DFT results

| Crystal | Space group | Case | Theory | Result | lab value |
|---|---|---|---|---|---|
| RbKCdO2 | No. 107 | +3% biaxial strain in the (001) plane | LDA | electron effective mass m* 0.61 m_e | - |
| L12 Pt3Ag | No. 221 | - | BLYP | average volume per atom 17.0 Å³ per atom | volume 14.83 Å³/atom (diffraction) |
| LaMo2Si2C | No. 123 | - | MACE-MPA-0 (machine-learned potential) | formation energy -0.52 eV per atom | - |
| Al4P3As | No. 160 | - | GW (G₀W₀@r2SCAN) | calculated bandgap 2.12 eV | - |